Calculated properties

crystal  symmetry  case  expt.  method  remark  result
rock-salt PbSe  Fm-3m  started as rocksalt  smallest direct gap = 0.29 eV (rocksalt, 300 K, direct)  r²SCAN+rVV10  -  calculated direct gap E$_g$,dir 0.565 eV
BaCa2Sn3O9  P4/mmm  -  -  rigid-ion Morse (force field)  without LO-TO splitting  highest phonon wavenumber at q = 0 (without LO–TO splitting) 797 cm^-1
manganese chromate  -  two-dimensional (2D) nanosheet, constrained to the FeCrO$_4$ lattice  -  PBEsol  -  DOS within ~0.2 eV of E$_F$ 0.445 states/eV per atom; spin polarization near the Fermi level 99.99 %
tetragonal zirconium dioxide  -  (001) in-plane biaxial strain of +1%  -  PBE  -  energy relative to the unstrained structure 3.417 meV per atom; average in-plane stress (σ$_{xx}$ + σ$_{yy}$)/2 (tensile > 0) 5.081 GPa
GeSi$_5$TaW$_2$  No. 8  -  -  PBE  -  average nearest-neighbor distance at the 10-coordinate Ta site 2.687 angstrom
thallium gallium telluride  No. 140  ε_[001] = -1.5%, uniaxial  -  PBEsol  without LO-TO splitting  highest phonon wavenumber at q = 0 (without LO–TO splitting) 223 cm^-1
Cl$_2$N$_2$SnZr  -  two-dimensional (2D) nanosheet, in-plane ε$_{xx}$ = ε$_{yy}$ = +2%  -  HSE06@PBE  -  calculated band gap 2.60 eV
CIY  -  two-dimensional (2D) nanosheet  -  LDA  -  E$_{vac}$ − E$_F$ 4.63 eV
ZrTi2NbSi8  Amm2  -  -  PET-OMAD-S (machine-learned potential)  -  min. optical phonon freq. at Γ (imag. as negative) 151.3 cm^-1
CrTiCN  R3m  on the lattice of VTiCN  -  PBE  -  magnetic moment 0.42 Bohr magnetons per atom
Eu$_2$P$_3$Zn$_2$  No. 12  -  a = 15.653, b = 4.127, c = 11.552 Å (single crystal, 200 K, single-crystal X-ray diffraction, on the paper's own axes)  PBE+U  -  lattice parameter a 15.72 angstrom; b-axis lattice constant 4.145 angstrom; unit-cell edge length c 11.59 angstrom; conventional-cell β 126.7 °
ordered Ga$_{0.5}$Al$_{0.5}$Sb  No. 8  -  -  PBEsol  -  calculated band gap 0.62 eV
N$_5$Nb$_3$Zr$_2$  No. 139  -  -  PET-OMat-S (machine-learned potential)  -  compression modulus 265 GPa
Cl$_3$CuNa$_2$  No. 164  -  -  PET-OMAD-S (machine-learned potential)  -  V/N 19.5 Å³ per atom
AlAs$_5$GaIn$_3$  No. 8  ε_[010] = +0.5%, uniaxial  -  PBEsol  -  V/N 25.9 Å³ per atom
anti-Ruddlesden-Popper Ca$_4$OP$_2$  -  (110) in-plane biaxial strain of +0.75%  -  PBE  -  calculated direct gap E$_g$,dir 1.421 eV
SnSi9  R3m  -  -  GFN1-xTB (tight binding)  without LO-TO splitting  highest phonon wavenumber at q = 0 (without LO–TO splitting) 467 cm^-1
tetragonal zinc phosphide  -  uniaxial ε_[100] = +1.6%, ε$_⊥$ = 0  -  PBE  doubtful: the gap is so narrow that the bands may be inverted  m$_e$* 0.14 m0
NiSiV  No. 216  constrained to the TaNiSi lattice  -  PET-OMat-S (machine-learned potential)  -  min. optical phonon freq. at Γ (imag. as negative) 229.0 cm^-1
FeNiO$_6$Sr$_2$  No. 123  -  -  PBE  -  V/N 11.3 Å³ per atom
gallium(II) telluride  -  two-dimensional (2D) nanosheet, in-plane ε$_{xx}$ = ε$_{yy}$ = +3%  -  PBE+D4  -  calculated direct gap E$_g$,dir 1.363 eV
fluorite-type stannic oxide  -  -  SnO2 (P42/mnm): band gap = 3.6 eV (n-type)  r2SCAN  -  calculated direct gap E$_g$,dir 2.217 eV
S$_3$TeVW  No. 156  -  -  r2SCAN  doubtful: it includes the strain energy of another functional's geometry  E$_f$ -0.69 eV per atom
WTeMo2O12  Cm  -1.5% biaxial strain in the (001) plane, other dimensions held  -  GLLB-SC  -  calculated direct gap E$_g$,dir 2.668 eV
LaMgO$_4$Sc  No. 107  -  -  LDA  -  m$_e$* 0.61 m0
PdCl2  C2/m  -  -  vdW-DF2  doubtful: it relaxed to a cell whose proportions differ from the given one's by over 8%; without LO-TO splitting  highest phonon wavenumber at q = 0 (without LO–TO splitting) 283 cm^-1
dhcp Al  P63/mmc  +2% biaxial strain in the (0001) plane  unstrained Al (Fm-3m): volume = 16.60 Å³/atom (diffraction)  CHGNet 0.3.0 (machine-learned potential)  -  V/N 16.7 Å³ per atom
Ge$_2$Sc$_2$Te$_5$  No. 164  (0001) in-plane biaxial strain of -0.75%  -  rev-vdW-DF2  -  V/N 28.3 Å³ per atom
SnCSi6  P-42m  -1.5% biaxial strain in the (001) plane  -  HSEsol  -  calculated direct gap E$_g$,dir 0.372 eV
CoGa$_8$Rh$_2$Y$_3$  No. 71  -  -  PBE  -  lattice parameter a 4.225 angstrom; b-axis lattice constant 9.641 angstrom; unit-cell edge length c 12.41 angstrom
S$_2$SeSn$_3$  No. 164  -  -  PBEsol  -  polycrystalline shear modulus in the Voigt-Reuss-Hill approximation 30.84 GPa; polycrystalline Young's modulus (Hill) 78.70 GPa; C$_{11}$ 98.15 GPa; C$_{12}$ 30.10 GPa; C$_{13}$ 47.45 GPa; C$_{33}$ 79.90 GPa
ordered GeS$_{0.5}$Se$_{0.5}$  No. 31  (010) in-plane biaxial strain of -3%  -  rev-vdW-DF2  -  lattice parameter a 3.672 angstrom; b-axis lattice constant 21.82 angstrom; unit-cell edge length c 4.233 angstrom; calculated density 5.019 g cm⁻³; avg. NN distance r$_{NN}$ 2.491 angstrom; minimum distance from Ge to its nearest neighbors 2.449 angstrom